Calculated properties

[MACE-MPA-0 (machine-learned potential)] Ni2PdSn [Fm-3m], on the lattice of Ni2AuSn: elastic modulus C11 = 116.2 GPa, elastic modulus C12 = 117.1 GPa, elastic modulus C44 = 69.62 GPa
[SevenNet-l3i5 (machine-learned potential)] manganese disulphide [No. 205]: V/N = 14.0 Å³/atom
[HSE06@PBE] CsRbTl2Cl6 [F-43m]: calculated lowest direct band-gap energy E_dir = 2.237 eV
[PBEsol] Ce2NiSi3 [P-6m2], +3% uniaxial strain along [11-20]: calculated band gap = 0.00 eV
[PET-OMAD-S (machine-learned potential)] ReSSe, nanosheet: formation energy per atom = -0.20 eV atom⁻¹
[PBEsol] CdMnTe2 (cadmium manganese telluride) [No. 8], ε_biax = -0.75% in the (001) plane (remark: doubtful): conduction-band effective mass = 1.27 m_0
[PBEsol] Li-Au-Bi compound Li2AuBi [No. 216]: formation energy per atom = -0.46 eV atom⁻¹
[PBEsol] cadmium iron oxide [No. 141], ε_biax = +2% in the (001) plane: V/N = 11.7 Å³/atom
[MACE-MPA-0 (machine-learned potential)] Pt4Ni4Ge3V5 [Pm]: V/N = 13.6 Å³/atom
[PET-OMAD-S (machine-learned potential)] GaAl2Sb3 (gallium aluminum antimonide) [No. 156], +2.4% [0001] uniaxial strain, lateral dimensions fixed: lowest ω_opt(Γ) (< 0 if imaginary) = 44.99 1/cm
[optB86b-vdW] Ge3C [No. 115], uniaxially strained by +2% along [100]: V/N = 17.8 Å³/atom
[PBEsol] ε-oxovanadium(V) phosphate [No. 9]: total-energy difference E − E_C2/c = -53.76 meV per atom
[LDA (VWN)] CdMnSe2 (cadmium manganese selenide) [No. 6]: calculated band gap = 0.61 eV
[PBEsol] ReMoS2Te2 [No. 156], ε_biax = +0.8% in the (0001) plane: DOS near EF (about ±0.2 eV) = 0.444 states/eV per atom
[r2SCAN+rVV10] δ-niobium(III) nitride: V/N = 11.0 Å³/atom [experiment: volume = 10.57 Å³/atom (diffraction)]
[PET-OMAD-S (machine-learned potential)] TiMo3CN3 [No. 156], ε_biax = +1.6% in the (0001) plane: V/N = 10.0 Å³/atom
[HSE06] CdCoF4 (cadmium cobalt fluoride) [No. 65]: magnetization M = 0.50 μB per atom
[r2SCAN+D3(BJ)] 4H-stannic selenide: V/N = 26.2 Å³/atom [experiment: SnSe2 (P-3m1): volume = 25.73 Å³/atom (diffraction)]
[HSE06] Mg4HfSnO8 [P2/m]: calculated band gap = 5.24 eV
[PBEsol] Li-Hg-Bi compound Li2HgBi [No. 216]: formation energy per atom = -0.28 eV atom⁻¹
[PBEsol] MnFe6Ni [P4/mmm]: V/N = 10.9 Å³/atom
[PBE] Mo4O5 (molybdenum oxide) [No. 87], at the lattice parameters of Ti4O5: calculated band gap = 0.00 eV
[r2SCAN] benitoite-type BaTiSi3O9, ε_biax = +1% in the (10-10) plane: V/N = 13.6 Å³/atom [experiment: unstrained BaTiSi3O9 (P-6c2): volume = 13.31 Å³/atom (diffraction)]
[PBE+D3] CdZn3Te4 (cadmium zinc telluride) [No. 38], uniaxially strained by +2.4% along [001]: calculated band gap = 0.86 eV
[PBEsol] Cs2SnBr3I3 [No. 42], shear strain of +1.5% between the [001] and [010] directions: calculated band gap = 0.27 eV [experiment: unstrained Cs2SnBr3I3 (cubic, Fm-3m): band gap = 1.43 eV]
[WC] Ti-Fe-Co-Ni compound TiFeCoNi [No. 99]: magnetization M = 0.81 μB per atom
[r2SCAN] Nb-Ag compound NbAg [No. 129], ε_biax = +1% in the (001) plane: lattice parameter along the a axis = 3.456 Å, length of lattice vector c = 6.057 Å, density = 9.216 g/cm³, ⟨dNN⟩ = 2.802 Å, shortest Ag nearest-neighbour distance = 2.819 Å, longest Ag–X distance (X = first-shell neighbor) = 3.456 Å
[r2SCAN+D3(BJ)] ScAlN2 (scandium aluminum nitride) [No. 123], ε_biax = +0.8% in the (100) plane: strain energy per atom = 2.230 meV per atom, direction-averaged in-plane stress σip (positive for tension) = 4.457 GPa
[PBE] InGa3PAs3 [No. 25]: V/N = 24.4 Å³/atom
[PET-OMAD-S (machine-learned potential)] bcc elemental antimony (remark: doubtful: it includes the strain energy of another functional's geometry): total-energy difference E − E_R-3m = 179.4 meV per atom
[WC] Cs2IBr [No. 225]: V/N = 41.7 Å³/atom
[EAM (force field)] TiCu [P-6m2], -1.6% biaxial strain in the (0001) plane (remark: doubtful: it relaxed to a cell whose proportions differ from the given one's by over 8%): strain energy per atom = 5.037 meV per atom, direction-averaged in-plane stress σip (positive for tension) = -3.467 GPa